When ordered Sc0.5Ga0.125Al0.375N (Pm) is calculated with RPBE, the calculated widest gap in the density of states around EF is 0.705 eV and the calculated E_gap (HOMO-LUMO) is 0.705 eV.

We ran HSEsol on In_Ca in CaMnF4 (I4/mcm) (sublattice concentration 1/4) and found that its calculated widest gap in the density of states around EF is 2.349 eV, its calculated E_gap (HOMO-LUMO) is 1.113 eV, its net spin magnetization integrated over the cell is 19 μ_B and its highest spin magnetic moment among all atomic sites is 4.225 μ_B.

Measurements on undoped TiO2 (rutile, P42/mnm) find a band gap of 3.0 eV (bulk). We ran HSE06 on S_O in rutile TiO2 (P42/mnm) (sublattice concentration 1/16) and found that its calculated widest gap in the density of states around EF is 2.696 eV and its calculated E_gap (HOMO-LUMO) is 2.696 eV.

When Br_Cl in alpha-BeCl2 (Ibam) (sublattice concentration 1/20) is calculated with r²SCAN+D4, the calculated widest gap in the density of states around EF is 6.824 eV and the calculated E_gap (HOMO-LUMO) is 6.824 eV.

Experimentally, undoped Y2O3 (Ia-3) has a band gap of 5.6 eV (approximate). We ran HSE06 on N substituting for O (6-fold site) in A-type Y2O3 (P-3m1) (11.1% N) and found that its calculated widest gap in the density of states around EF is 2.428 eV, its calculated E_gap (HOMO-LUMO) is 1.752 eV, its net spin magnetization integrated over the cell is 1 μ_B and its highest spin magnetic moment among all atomic sites is 0.553 μ_B.

When As_Ge (next to 1 Ge and 3 Si) in GeSi2 (P1) (sublattice concentration 1/8) is calculated with GFN1-xTB (tight binding), the calculated widest gap in the density of states around EF is 0.381 eV and the calculated E_gap (HOMO-LUMO) is 0.000 eV.

When W_Mo[0] (site 2 of 2) in ordered W0.5Mo0.5S0.25Se1.75 (P3m1) (cell size N_atoms = 36) is calculated with HSE06@PBE, the calculated widest gap in the density of states around EF is 1.150 eV and the calculated E_gap (HOMO-LUMO) is 1.150 eV.

We ran LDA on HfSnSe4 (P-3m1) and found that its calculated widest gap in the density of states around EF is 0.311 eV and its calculated E_gap (HOMO-LUMO) is 0.311 eV.

We ran HSE06 on ordered Cd0.5Zn0.5S (Cmc21) (biaxially strained by -2% in the ordered crystal's own (10-10) plane) and found that its calculated widest gap in the density of states around EF is 2.562 eV and its calculated E_gap (HOMO-LUMO) is 2.562 eV.

Experiment gives Si0.5Ge0.5 (alloy, amorphous) an optical gap of 1.43 eV (film, hydrogenated a-Si,Ge:H, about 50 at.% Ge, magnetron sputtered, Tauc plot). When Sb substituting for Ge in zinc-blende SiGe (F-43m) (1 in 16) is calculated with r²SCAN, the calculated widest gap in the density of states around EF is 0.695 eV and the calculated E_gap (HOMO-LUMO) is 0.000 eV.

We ran LDA on ordered Sc0.6In0.2Al0.2N (I4mm) and found that its calculated widest gap in the density of states around EF is 0.257 eV and its calculated E_gap (HOMO-LUMO) is 0.257 eV.

We ran HSE06 on a neutral O vacancy (next to 1 Ti) in BaSrTiSnO6 (Pmm2) (30-atom cell) and found that its calculated widest gap in the density of states around EF is 2.883 eV, its calculated E_gap (HOMO-LUMO) is 1.022 eV, its net spin magnetization integrated over the cell is 2 μ_B and its highest spin magnetic moment among all atomic sites is 0.552 μ_B.

Measurements on undoped SnO2 (P42/mnm) find a band gap of 3.5 eV (approximate). When a neutral O interstitial in rutile SnO2 (P42/mnm) (24-atom cell) is calculated with PBE, the calculated widest gap in the density of states around EF is 1.083 eV and the calculated E_gap (HOMO-LUMO) is 1.083 eV.

When Ar_i[0] in Cd2SnS3 (P-3m1) (cell size N_atoms = 24) is calculated with TPSS, the calculated widest gap in the density of states around EF is 0.332 eV and the calculated E_gap (HOMO-LUMO) is 0.332 eV.

We ran HSE06 on V_Sc[0] in Sc3AlIn2N6 (P31m) (cell size N_atoms = 36) (remark: doubtful) and found that its calculated widest gap in the density of states around EF is 0.659 eV.

We ran mBJ on Au_Cd (next to 1 S and 3 Se) in ordered Cd0.5Zn0.5S0.75Se0.25 (P3m1) (sublattice concentration 1/8) (remark: doubtful: the moment doesn't fit the electron count, so bands are partly filled on this k-mesh) and found that its calculated widest gap in the density of states around EF is 1.635 eV and its calculated E_gap (HOMO-LUMO) is 0.000 eV.

In experiments on Ga0.5Al1.5O3 (alloy, R-3c), the band gap is 7.88 eV (film, XPS energy-loss onset). We ran r²SCAN+rVV10 on Ge_Al (site 2 of 3) in ordered Ga0.5Al1.5O3 (R3) (sublattice concentration 1/12) and found that its calculated widest gap in the density of states around EF is 3.742 eV and its calculated E_gap (HOMO-LUMO) is 0.480 eV.

We ran PBE+D3(BJ) on P substituting for Se in a sheet of SiSSe (1 in 12) and found that its calculated widest gap in the density of states around EF is 0.439 eV and its calculated E_gap (HOMO-LUMO) is 0.000 eV.

We ran PBEsol on ordered Mg0.25Cd0.5Zn0.25S (P3m1) and found that its calculated widest gap in the density of states around EF is 1.463 eV and its calculated E_gap (HOMO-LUMO) is 1.463 eV.

We ran PBEsol on a 2D slab of MoS2 and found that its calculated widest gap in the density of states around EF is 1.815 eV and its calculated E_gap (HOMO-LUMO) is 1.815 eV.

Experimentally, W0.75Mo0.25S2 (alloy, P63/mmc) has an optical gap of 1.9 eV (1 layer, reflectance contrast at room temperature). When Ta_W (site 1 of 2) in ordered W0.75Mo0.25S2 (P-6m2) (doped with 11.1% tantalum) is calculated with r²SCAN+D3(BJ), the calculated widest gap in the density of states around EF is 0.488 eV and the calculated E_gap (HOMO-LUMO) is 0.000 eV.

Experimentally, undoped CsI3 (Pnma) has a band gap of 1.79 eV (single crystal). When Ba substituting for Cs in CsI3 (Pnma) (25% Ba) is calculated with revPBE+D3, the calculated widest gap in the density of states around EF is 2.680 eV and the calculated E_gap (HOMO-LUMO) is 0.322 eV.

When Hg_Cd[0] (site 2 of 2) in ordered Cd0.5Hg0.25Zn0.25S (P3m1) (cell size N_atoms = 32) is calculated with HSE06@PBE, the calculated widest gap in the density of states around EF is 1.471 eV and the calculated E_gap (HOMO-LUMO) is 1.471 eV.

When V_N[0] (next to 2 Al and 4 Sc) in ordered Sc0.5Al0.5N (P4/mmm) (cell size N_atoms = 32) is calculated with LDA, the calculated widest gap in the density of states around EF is 0.229 eV and the calculated E_gap (HOMO-LUMO) is 0.000 eV.